Experiment gives Cr2B (I4/mcm) a volume of 9.67 Å³/atom (diffraction). We ran r²SCAN on the chromium boride Cr2B [Fddd] (non-spin-polarized) and found that its volume is 9.2 Å³ per atom.
We ran r²SCAN on intermetallic Ag8In3 [C2/m] and found that its volume is 18.5 Å³ per atom.
We ran r²SCAN on the palladium platinum sulfide Pd2PtS [Cmcm] and found that its volume is 16.0 Å³ per atom.
We ran HSE on SnNaOF3 [P21/c] and found that its volume is 13.9 Å³ per atom.
We ran r²SCAN on Sn3HfBi4Ba4K4O24 [Fmmm] and found that its volume is 14.4 Å³ per atom.
When SnSc2Tb2SiO [C2/m] is calculated with r²SCAN, the volume is 20.9 Å³ per atom.
When the beryllium zirconium telluride Be18Zr19Te18 [Amm2] (non-spin-polarized) is calculated with r²SCAN+rVV10, the volume is 21.6 Å³ per atom.
Experiment gives BaO2 (I4/mmm) a volume of 16.52 Å³/atom (diffraction). We ran r²SCAN on the barium oxide BaO2 [P42/mnm] and found that its volume is 18.0 Å³ per atom.
We ran r²SCAN+rVV10 on intermetallic Pt3Ag2Au4 [Cm] and found that its volume is 16.4 Å³ per atom.
In experiments on HfGe2 (Cmcm), the volume is 18.03 Å³/atom (diffraction). When the hafnium germanide HfGe2 [P4/nmm] is calculated with r²SCAN, the volume is 18.6 Å³ per atom.
We ran r²SCAN+rVV10 on the hafnium zirconium oxide Hf3ZrO8 [P-1] and found that its volume is 11.5 Å³ per atom.
We ran r²SCAN on MnFe2Co3 [P-3m1] and found that its volume is 11.5 Å³ per atom.
When SnBe2SiSbAs3 [P2221] is calculated with r²SCAN+rVV10, the volume is 21.8 Å³ per atom.
When Mg6Ti9N16 [R-3m] is calculated with r²SCAN, the volume is 10.0 Å³ per atom.
We ran r²SCAN on the magnesium aluminum tin nitride MgAl2SnN4 [Pc] and found that its volume is 12.0 Å³ per atom.
We ran r²SCAN on Ba6Ge2O [P21/c] and found that its volume is 37.9 Å³ per atom.
When the barium magnesium germanide BaMg5Ge3 [Pnma] is calculated with r²SCAN, the volume is 22.8 Å³ per atom.
When Ga12SbAs4P7 [Cm] is calculated with r²SCAN+rVV10, the volume is 21.5 Å³ per atom.
When InCuSeS [I212121] is calculated with HSE, the volume is 23.1 Å³ per atom.
We ran r²SCAN on the barium cobalt nitride BaCoN [Pnma] and found that its volume is 20.8 Å³ per atom.
When Zn3BN3 [P63/m] is calculated with r²SCAN, the volume is 12.2 Å³ per atom.
We ran r²SCAN+rVV10 on NiAuZn [P4mm] and found that its volume is 13.5 Å³ per atom.
When the potassium copper tin oxide K2Cu3SnO6 [P-3m1] is calculated with r²SCAN+U+rVV10, the volume is 14.8 Å³ per atom.
We ran r²SCAN on RbKSe [F-43m] and found that its volume is 40.8 Å³ per atom.
When Ca2Sn [P4/n] is calculated with r²SCAN+rVV10, the volume is 34.2 Å³ per atom.
Experiment gives LiLa2RuO6 (P21/c) a volume of 12.20 Å³/atom (diffraction). When the lithium lanthanum ruthenium oxide LiLa2RuO6 [P21/c] is calculated with HSE, the volume is 12.3 Å³ per atom.
We ran r²SCAN on the magnesium zinc sulfide Mg2ZnS3 [Cmc21] and found that its volume is 21.6 Å³ per atom.
When YCuSeS [Pnma] is calculated with r²SCAN, the volume is 22.1 Å³ per atom.
When Ni2GeSi [Pmmn] is calculated with r²SCAN, the volume is 12.2 Å³ per atom.
We ran r²SCAN on the copper scandium titanium sulfide CuScTi2S6 [Cm] and found that its volume is 19.5 Å³ per atom.
We ran r²SCAN on the rhodium titanium germanide Rh2TiGe [I4/mmm] and found that its volume is 14.1 Å³ per atom.
We ran r²SCAN on the strontium lanthanum platinum phosphide SrLaPt6P2 [P4/nmm] and found that its volume is 18.5 Å³ per atom.